Calculated properties

In experiments on unstrained OsB2 (Pmmn), the volume is 9.18 Å³/atom (diffraction). DFT-HSE06 gives orthorhombic OsB2 (Pmmn) (-1% biaxial strain in the (001) plane) a cell volume per atom of 9 Å³ per atom.
DFT-HSE06 predicts that Ge$_{2}$BiGaSe$_{5}$ (Cm, No. 8) (with the lattice vectors of Ge$_{2}$BiSbSe$_{5}$) has a computed band gap of 1.1 eV.
HISS+SOC gives AgHgInSe$_{3}$ (silver mercury indium selenide) (Cm, No. 8) a computed lowest direct band-gap energy E$_{dir}$ of 0.618 eV.
PET-OMAD-S (machine-learned potential) gives V4AuSnC2 (P-6m2) (remark: without LO-TO splitting) a highest Γ-point phonon frequency of 699 cm^-1.
DFT-PBEsol predicts that ordered Al$_{0.25}$In$_{0.75}$N (P$\bar{4}$3m, No. 215) (with the lattice vectors of ScIn$_{3}$N$_{4}$) has a lowest optical-branch frequency at the BZ center (negative for an imaginary mode) of 119.6 cm^-1.
When IrSn2 (Fm-3m) is measured, a = 6.34 Å (fluorite, 298 K). DFT-r2SCAN gives IrSn$_{2}$ intermetallic (Fm$\bar{3}$m, No. 225) a unit-cell edge length a of 6.368 Å, a crystal density of 11.05 g/cc and a mean nearest-neighbour distance of 2.758 Å.
DFT (LDA) predicts that LiYRhSb (F-43m) has a hole effective mass (harmonic mean over directions) of 0.322 m0.
DFT-HSE06 predicts that CuIn$_{2}$SnBi intermetallic (P3m1, No. 156) has a density of states within about 0.2 eV of the Fermi energy of 0.433 states/eV per atom.
DFT (LDA) predicts that AlScIrPt intermetallic (F$\bar{4}$3m, No. 216) has a formation energy from the elements of -1.0 eV atom⁻¹.
rVV10 predicts that ordered ZrS$_{1.25}$Te$_{0.75}$ (P3m1, No. 156) has a crystal density of 4.780 g/cc, a mean nearest-neighbour distance of 2.704 Å, a unit-cell edge length a of 3.802 Å, a unit-cell edge length c of 25.19 Å and a Zr-site bond length averaged over the 6 nearest neighbours of 2.722 Å.
RPA@r²SCAN gives Nb2PdC (R-3m) a formation energy from the elements of -0.5 eV atom⁻¹.
DFT-HSE06 predicts that La$_{3}$SbBiAs (C2/c, No. 15) (P = 1.5 GPa) has a cell volume per atom of 33 Å³ per atom.
DFT-HSE06 gives ZnZrF6 (R-3) (+1.6% uniaxial strain along [0001]) a computed band gap of 8.8 eV.
DFT-r2SCAN predicts that Ca2AuP (Fm-3m) has an elastic stiffness coefficient c$_{44}$ of 22.96 GPa, a VRH Poisson's ratio of 0.262, a longitudinal wave speed c$_{L}$ in a polycrystal of 4.292 km s⁻¹, a transverse elastic wave velocity in the polycrystal of 2.437 km s⁻¹ and a θ$_{D}$ from elastic constants of 285.0 K.
DFT-r2SCAN predicts that Hg3Cd5S8 (R3m) (remark: without LO-TO splitting) has a highest Γ-point phonon frequency of 292 cm^-1.
PET-OMat-S (machine-learned potential) predicts that ordered Ga$_{0.5}$Al$_{1.5}$NSb (P3m1, No. 156) has a lowest optical-branch frequency at the BZ center (negative for an imaginary mode) of -34.40 cm^-1.
evGW@r²SCAN predicts that BaPdO$_{3}$ (barium palladium oxide) (P6$_{3}$/mmc, No. 194) has a computed lowest direct band-gap energy E$_{dir}$ of 4.008 eV.
LAK predicts that Ba2Ca2As2O (I4/mmm) (remark: doubtful: it includes the strain energy of another functional's geometry) has a formation energy from the elements of -1.9 eV atom⁻¹.
rSCAN predicts that NbRhCo$_{2}$ intermetallic (P4/mmm, No. 123) has a cell volume per atom of 13 Å³ per atom.
DFT-PBEsol gives HgPb$_{4}$STe$_{4}$ (R3m, No. 160) (remark: doubtful: the cell is unstable against strain in DFT) an elastic stiffness coefficient c$_{11}$ of 54.65 GPa, an elastic stiffness coefficient c$_{12}$ of 56.38 GPa, an elastic stiffness coefficient c$_{13}$ of 39.80 GPa, an elastic stiffness coefficient c$_{33}$ of 64.77 GPa and an elastic stiffness coefficient c$_{44}$ of -23.69 GPa.
DFT-r2SCAN predicts that RbK2InCl4 (P2/m, #10) (-1.5% biaxial strain in the (001) plane) (remark: without LO-TO splitting) has a highest Γ-point phonon frequency of 153 cm^-1.
DFT-PBEsol gives Mg$_{3}$PbSe$_{4}$ (magnesium lead selenide) (I$\bar{4}$2m, No. 121) (remark: without LO-TO splitting) a highest Γ-point phonon frequency of 285 cm^-1.
Stillinger-Weber (force field) gives ordered HgSe$_{0.5}$Te$_{0.5}$ (P3m1, No. 156) (uniaxial strain ε = +0.75% along [1$\bar{1}$00]) a lowest optical-branch frequency at the BZ center (negative for an imaginary mode) of 27.87 cm^-1.
PET-OMat-S+D3(BJ) (machine-learned potential) predicts that RbHgScF$_{6}$ (rubidium mercury scandium fluoride) (P312, No. 149) (uniaxial strain ε = -1.2% along [11$\bar{2}$0]) has a cell volume per atom of 19 Å³ per atom.